K2AuSbCl6 (Fm-3m) | r2SCAN | effective mass of electrons 0.27 m_0
V7SbO12 (C2/m) | PBE+U | lattice constant a 10.58 Å | unit-cell parameter b 7.701 Å | unit cell dimension c 7.523 Å | β (conventional cell) 134.2 deg
HfMoSi (Ima2) | PET-OMAD-S (machine-learned potential) | isotropic shear modulus μ (Hill approximation) 88.27 GPa | E_VRH 225.8 GPa | Poisson's ratio (Voigt–Reuss–Hill average) 0.279 | polycrystalline P-wave velocity 5.255 km/s | transverse wave speed c_T in a polycrystalline solid 2.910 km/s | Debye temperature derived from elastic moduli 382.5 K
Ga4Te2SeS (P3m1), -1.6% uniaxial strain parallel to [11-20] | PBE+D3(BJ) | total energy per atom referenced to zero strain 1.701 meV/atom | uniaxial tensile stress (negative in compression) -1.238 GPa
Ag5CuSn2 (Pm), [001]–[010] shear strain: +2.25% | PET-OMat-S (machine-learned potential) | total energy per atom referenced to zero strain 0.486 meV/atom | shear stress component 0.386 GPa
RhNiCuAl3 (Amm2) | PET-OMat-S (machine-learned potential) | mean atomic volume 13.0 A^3/atom
ZrTi6PtSi8 (Pm) | PET-OMat-S (machine-learned potential) | incompressibility 138 GPa
rock-salt YN, (001) in-plane biaxial strain of +1.6% | LDA (remark: doubtful: the gap is so narrow that the bands may be crossed or inverted) | calculated direct gap E_g,dir 0.502 eV; vs measured: unstrained YN (Fm-3m): smallest direct gap 1.45 eV (powder, optical absorption edge)